DFT results

YAcNa₂S₄ (P2/m), pressure: 1.5 GPa
functional: DFT (r2SCAN)
volume: 24.3 Å³/atom

PtCoCa₂N (P4/mmm)
functional: PET-OMat-S (machine-learned potential)
lowest optical phonon at the zone centre (negative if imaginary): 55.04 cm⁻¹

2H-silicon carbide, uniaxially strained by -0.5% along [11-20]
functional: DFT-PBEsol
calculated band gap: 2.07 eV
expt.: unstrained SiC (2H, P63mc): band gap = 3.2 eV

tetragonal zircon BVO (I4₁/amd), uniaxially strained by +4.5% along [001]
functional: HSE06+BSE
binding energy of the lowest direct exciton: 0.440 eV
energy of the lowest bright exciton: 3.235 eV
refractive index at 589 nm with excitons: 2.518
expt.: unstrained BiVO4 (phase not stated): refractive index = 2.45 (at 670 nm, mean index)

Al₃WTi₂ (Cmmm)
functional: DFT-PBEsol
volume: 15.4 Å³/atom

IrRh₂Mg₃ (Cmmm)
functional: r2SCAN+rVV10
formation energy: -0.38 eV/atom

KGeBi (R3m), with the lattice vectors of KGeSb
functional: r2SCAN50
calculated smallest direct gap: 2.292 eV

GeSi₅C₅Sn (P3m1), pressure: 10 GPa
functional: rMS-RPBEl
volume: 12.0 Å³/atom

AgPtW (P4/nmm)
functional: EAM (force field)
remark: without LO-TO splitting
highest zone-center phonon: 174 cm-1

NaCl-type strontia, (001) plane strained biaxially by +1.6%
functional: rigid-ion Morse (force field)
volume: 17.5 Å³/atom
expt.: unstrained SrO (Fm-3m): volume = 17.19 Å³/atom (298 K, diffraction)

Ti3Ni2Au3 (P-62m)
functional: r2SCAN+rVV10
volume: 15.0 Å³/atom

LaZn₃Ca₂ (P4/mmm)
functional: DFT-PBEsol
calculated band gap: 0.00 eV

Ag4ICl3 (Pm-3m)
functional: DFT-PBEsol
bulk modulus: 54 GPa

AGGS (I-4)
functional: DFT-PBEsol
remark: without LO-TO splitting
highest zone-center phonon: 381 cm-1

CoIrV (P6₃/mmc)
functional: PBEsol+SOC
density of states within about 0.2 eV of the Fermi level: 0.736 states/eV per atom

Al₂CuRu (P6₃mc)
functional: DFT-PBEsol
resistivity at 300 K: 24.3 μΩ cm